First-principles data

Crystal  Space group  Method  Mean atomic volume [Å³/atom]  measured
ZrSi2O6  C222  rigid-ion Morse (force field)  17.7  -
L12 Ni3Mn  Pm-3m  DFT (PBEsol)  10.8  volume = 11.60 Å³/atom (diffraction)